{"compound": "Cr3Fe3Ir2", "space_group": "P-6m2", "method": "SevenNet-l3i5 (machine-learned potential)", "Voigt–Reuss–Hill shear modulus [GPa]": 36.63, "Young's modulus (Voigt–Reuss–Hill average) [GPa]": 102.5, "C11 [GPa]": 238.2, "C12 [GPa]": 182.4, "C13 [GPa]": 121.5, "C33 [GPa]": 224.7}
{"compound": "Na₃VAs₂Cl₂", "space_group": "Fmm2", "method": "DFT-PBE", "average volume per atom [Å3/atom]": 29.7}
{"compound": "ordered In₀.₅Ga₀.₅N", "space_group": "P3m1", "method": "AM05", "calculated bandgap energy [eV]": 0.33, "measured": "In0.5Ga0.5N (alloy, wurtzite, P63mc): band gap = 1.75 eV (film, 295 K, optical absorption)"}
{"compound": "β-magnesium sulfate", "method": "MACE-MPA-0 (machine-learned potential)", "enthalpy of formation [eV atom⁻¹]": -2.13, "measured": "formation enthalpy = -1290 kJ/mol (powder, 298.15 K, HCl solution calorimetry by Ko and Daut)"}
{"compound": "tetragonal sodium alanate", "method": "DFT-PBE", "average volume per atom [Å3/atom]": 11.6, "measured": "volume = 11.92 Å³/atom (diffraction)"}
{"compound": "α-GeTe", "space_group": "R3m", "method": "GW (G₀W₀@PBE)", "calculated smallest valence-to-conduction band gap at the same k-point [eV]": 1.092}
{"compound": "Na₂NiO₂", "space_group": "Immm", "method": "DFT (LDA)", "lowest ω_opt(Γ) (< 0 if imaginary) [1/cm]": 151.1}
{"compound": "Fe4Co3Ni", "space_group": "P4/mmm", "method": "r2SCAN+rVV10", "magnetization M [μ_B/atom]": 2.31}